First-principles data

1. alpha-potassium bifluoride (space group I4/mcm): GGA-PBEsol mean atomic volume 13 A^3/atom [experimental value: volume 13.68 Å³/atom (diffraction)]
2. Zn4TeS3 (space group P-43m): PET-OMAD-S (machine-learned potential) mean atomic volume 21 A^3/atom